| formula | space group | system | measured | theory | remark | result |
|---|---|---|---|---|---|---|
| HfZrO₄ | Pc | Al_Zr–La_Hf center, ordered alloy phase | - | r2SCAN meta-GGA | the host may rearrange around Al_Zr–La_Hf(+2); the host may rearrange around Al_Zr(+1); the host may rearrange around La_Hf(+1) | complex binding energy ((Al_Zr–La_Hf)²⁺ from Al_Zr¹⁺ + La_Hf¹⁺, positive if bound) 0.91 eV |
| InSbO4 | P21/c | Ni on In's site, in the growth that favours it most | - | r2SCAN with HSE06 band edges | - | formation energy E_f of the defect with charge +1 for a Fermi level at the top of the valence band 0.28 eV; formation energy E_f of the defect with charge 0 for a Fermi level at the top of the valence band 1.25 eV; formation energy E_f of the defect with charge -1 for a Fermi level at the top of the valence band 3.05 eV |
| β-SnSe (010) surface | - | terminated by Sn over Se, from the bulk band edges | SnSe (orthorhombic (GeS-type, Pnma)): electron affinity 4.03 eV ((100) face, photoemission plus optical absorption) | r2SCAN+rVV10 | - | electron affinity 4.0 eV |
| AlAsO₄ (100) surface | I4̄ | terminated by O over O and AlAs, from the bulk band edges | - | HSE06 hybrid DFT | - | electron affinity 4.8 eV |
| AlN | P42/mnm | (100) surface, ending in AlN over AlN, from the bulk band edges | AlN (P63mc): ionisation energy 9.5 eV (air-exposed epitaxial film, unchanged after sputter and anneal, synchrotron ARUPS) | HSE06 hybrid DFT | - | E_vac − E_VBM 6.6 eV |
| scheelite-type KTcO₄ | I4₁/a | F_O center | - | HSE06 hybrid DFT | - | (1+/0) level relative to the valence band maximum 2.88 eV; (1+/0) level's depth below the conduction band minimum 1.89 eV |
| AgCuCdSiTe₄ | I4̄ | P_Si center | - | HSE06 hybrid DFT | - | (1+/0) level relative to the valence band maximum 0.63 eV; (1+/0) level's depth below the conduction band minimum 0.53 eV; (0/1-) level relative to the valence band maximum 1.01 eV; (0/1-) level's depth below the conduction band minimum 0.15 eV |
| InSbS₃ | Pnma | Va_S center, 4c (0.0, 0.25, 0.88) | - | DD-RSH-CAM | further charges may be stable | (2+/0) level relative to the valence band maximum 1.78 eV; (2+/0) level's depth below the conduction band minimum 0.46 eV |
| As2SeS2 | P21/c | Se vacancy | - | HSE06 hybrid DFT | further charges may be stable | (2+/0) level relative to the valence band maximum 0.77 eV; (2+/0) level's depth below the conduction band minimum 1.02 eV; (0/1-) level relative to the valence band maximum 1.43 eV; (0/1-) level's depth below the conduction band minimum 0.36 eV |
| Mn₂CoGe (011) surface | Imm2 | terminated by a half-occupied layer of Mn over Ge | - | r2SCAN meta-GGA | - | vacuum work function 4.0 eV |
| In2S3 | I41/amd | Mg on In's site, site 8e at 0 0.25 0.2 | - | r2SCAN with HSE06 band edges | - | number of unpaired spins in charge state +2 1; number of unpaired spins in charge state +1 0.00; number of unpaired spins in charge state 0 1; number of unpaired spins in charge state -1 0.00 |
| BaCa₃Pd | I4mm | - | - | r2SCAN+rVV10 | - | calculated band gap 0.0 eV |
| C₁₇H₁₀AgF₅N₄O₂ | P1̄ | S_F center, site multiplicity 2, Wyckoff letter i, coordinates 0.39, 0.67, 0.2 | - | DD-RSH-CAM | - | (1+/0) level relative to the valence band maximum 1.76 eV; (1+/0) level's depth below the conduction band minimum 2.83 eV; (0/1-) level relative to the valence band maximum 2.84 eV; (0/1-) level's depth below the conduction band minimum 1.76 eV |
| wurtzite ZnO | - | Va_Zn–Hᵢ center | - | HSE06 hybrid DFT | - | complex binding energy ((Va_Zn–Hᵢ)¹⁺ from Va_Zn⁰ + Hᵢ¹⁺, positive if bound) 1.76 eV; complex binding energy ((Va_Zn–Hᵢ)⁰ from Va_Zn¹⁻ + Hᵢ¹⁺, positive if bound) 2.27 eV; complex binding energy ((Va_Zn–Hᵢ)¹⁻ from Va_Zn²⁻ + Hᵢ¹⁺, positive if bound) 2.71 eV |
| Heusler ScCu₂Al (111) surface | - | terminated by Cu over Al | - | r2SCAN meta-GGA | - | vacuum work function 4.1 eV |
| GaVO₄ | C2/m | Va_V center, at the allowed chemical potentials that minimize its formation energy | - | r2SCAN with HSE06 band edges | - | formation energy with the Fermi level at midgap 5.77 eV |